Computed values

Q: What does DFT (PBE) give for LaNiBN (P4/nmm)?
A: The a is 3.749 angstrom, the c-axis lattice parameter is 7.455 angstrom, the volumetric mass density is 7.048 g/cm^3, the mean distance to the closest neighbouring atom is 1.896 angstrom and the shortest interatomic distance d_min is 1.448 angstrom.
Measurements on it find a = 3.72 Å (tetragonal).

Q: What does HSE06@PBE give for ordered Ga₀.₇₅Al₀.₂₅P (Pmm2)?
A: The computed largest Eg near the Fermi energy is 2.269 eV and the computed E_LUMO − E_HOMO is 2.269 eV.

Task: estimate the DFT (PBE) result for a (0001) surface slab of Pt₂Ga₃ (around 10 angstroms thick, outermost gallium swapped out for germanium).
Answer: mean density of states in a window of roughly ±0.2 eV centred on EF 0.519 states/eV per atom

Task: estimate the HSE06@PBE result for ordered BeCd₀.₅Zn₀.₅Te₁.₅Se₀.₅(0 1 0) (Cm) (slab thickness = 8.2 Å).
Answer: computed energy band gap 2.9 eV

Task: estimate the DFT (PBEsol) result for TiNiSi₂(1 0 0) (Pmn2₁) (slab thickness = 5.7 Å) (remark: doubtful: it includes the strain energy of another functional's geometry).
Answer: surface energy σ 1.7 J/m2

Q: What does PET-MAD-S 1.6 (machine-learned potential) give for a phosphorus atom occupying a sulfur lattice site (next to 3 Mo) in TiMoS₄ (P-6m2) (substituted fraction x = 1/16) (remark: doubtful: it includes the strain energy of another functional's geometry)?
A: The substitution energy is 1.5 eV.

Task: estimate the RPBE result for a neutral vacancy on the tungsten sublattice in WSiC₂ (P6₃mc) (pure-element reservoirs, 32-atom supercell) (remark: doubtful: it includes the strain energy of another functional's geometry).
Answer: formation energy 1.9 eV

Q: What does DFT (PBEsol) give for PdNi₄(1 0 0) (C2/m) (slab thickness = 7.2 Å)?
A: The mean distance to the closest neighbouring atom is 2.398 angstrom, the distance between the top and bottom atomic planes of the slab is 6.097 angstrom and the shortest interatomic distance d_min is 2.340 angstrom.

Task: estimate the PET-OMAD-S (machine-learned potential) result for a tin atom occupying an indium lattice site in ordered YSc₀.₅In₀.₅N₂ (C2/m) (substituted fraction x = 1/4).
Answer: substitution energy 0.3 eV

Task: estimate the PBEsol+U result for ordered Hf₀.₅Ti₀.₅O₂(1 1 0) (I4₁md) (slab thickness = 9.4 Å).
Answer: VBM depth below vacuum 7.6 eV

Task: estimate the DFT (PBEsol) result for a (0001) film of MgTiO3 (about 9 Å thick).
Answer: VBM depth below vacuum 6.0 eV

Q: What does vdW-DF-cx give for an indium atom occupying a silicon lattice site in ordered Si₀.₁₂₅Ge₀.₈₇₅ (P3m1) (substituted fraction x = 1/4) (remark: doubtful: it includes the strain energy of another functional's geometry)?
A: The substitution energy is 0.6 eV.

Task: estimate the revPBE result for Si₂CGe (Pmn2₁).
Answer: mean density of states in a window of roughly ±0.2 eV centred on EF 0.128 states/eV per atom

Task: estimate the r2SCAN meta-GGA result for Ta₃MoO₆ (R3).
Answer: computed energy band gap 0.0 eV

Task: estimate the DFT (PBEsol) result for a gallium atom occupying a silicon lattice site (site 1 of 4) in Si₆C₅Ge (Pmm2) (substituted fraction x = 1/24).
Answer: substitution energy 0.7 eV

Q: What does DFT (PBEsol) give for ordered In₀.₅Ga₀.₅AlO₃ (R3)?
A: The atomic volume is 10 Å³/atom.

Q: What does DFT (PBEsol) give for CoNi₂Si₆(11-20) (P-3m1) (slab thickness = 7.6 Å)?
A: The surface energy σ is 1.6 J/m2.

Task: estimate the LDA (VWN) result for ordered Mg₀.₅Zn₀.₅O (P4/mmm) (remark: doubtful: it includes the strain energy of another functional's geometry).
Answer: alloy formation enthalpy from the Fm-3m parent compounds ZnO and MgO -8.618 meV/atom

Q: What does DFT (PBEsol) give for HgMgTe2 (R3m)?
A: The ΔEf is -0.5 eV per atom.

Q: What does PET-OMAD-S (machine-learned potential) give for ordered YScAl₀.₅In₁.₅N₄ (P2) (remark: doubtful: the cell and its end members may not have kept one structure)?
A: The alloy formation enthalpy from the Cmm2 parent compounds Y₂Sc₃In₃N₈ and Y₂Al₃In₃N₈ is 58.95 meV/atom.

Task: estimate the DFT (PBE) result for Ba2ZrHfO6 (P4/mmm).
Answer: a 4.218 angstrom and c-axis lattice parameter 8.439 angstrom

Q: What does SevenNet-0 (machine-learned potential) give for BaTeS2 (P-421m)?
A: The incompressibility is 26 GPa.

Task: estimate the DFT (PBEsol) result for the (11-20) surface of Mg2Zn3S3Se2 (R3m) (3.9 Å film).
Answer: VBM depth below vacuum 6.3 eV

Task: estimate the DFT (PBE) result for Co₂Pd(1 1 0) (I4/mmm) (slab thickness = 7.5 Å).
Answer: workfunction 4.8 eV

Task: estimate the vdW-DF result for a (001) surface slab of Ir (approximately 10 Å thick).
Answer: workfunction 5.1 eV

Task: estimate the optB88-vdW result for a neutral vacancy on the sulfur sublattice (site 2 of 2) in Cu₃TeS₃Cl (Cm) (+0.5% biaxial (11-20) strain, 32-atom supercell, elemental reference states) (remark: doubtful: it includes the strain energy of another functional's geometry).
Answer: formation energy 1.3 eV

Q: What does rigid-ion Morse (force field) give for ZrSiO₄ (F-43m)?
A: The atomic volume is 24 Å³/atom.
Experiment gives ZrSiO4 (I41/amd) a volume of 10.95 Å³/atom (diffraction).

Task: estimate the HSE06@PBE result for ordered Si₀.₅Sn₀.₅(10-10) (P6₃mc) (11.1 Å slab, dangling bonds saturated with H).
Answer: computed energy band gap 1.4 eV

Q: What does PET-MAD-S 1.6 (machine-learned potential) give for a neutral native carbon interstitial in Ti₆CN₅ (P-1) (pure-element reservoirs, 24-atom supercell)?
A: The formation energy is 5.6 eV.

Q: What does r2SCAN+D3(BJ) give for a neutral vacancy on the arsenic sublattice (site 1 of 4) in ordered GaP₀.₂As₀.₈ (Cm) (30-atom supercell) (remark: doubtful)?
A: The net spin magnetization integrated over the cell is 1 Bohr magnetons and the largest local magnetic moment (spin contribution) is 0.105 Bohr magnetons.

Task: estimate the PBEsol+D3(BJ) result for ordered Na₁.₅Li₀.₅O (Pn-3m) (remark: doubtful: the cell and its end members may not have kept one structure).
Answer: alloy formation enthalpy from the Fm-3m parent compounds Li₂O and Na₂O 88.39 meV/atom

Q: What does AM05 give for CdSiCS (P3m1)?
A: The computed direct band gap is 0.757 eV.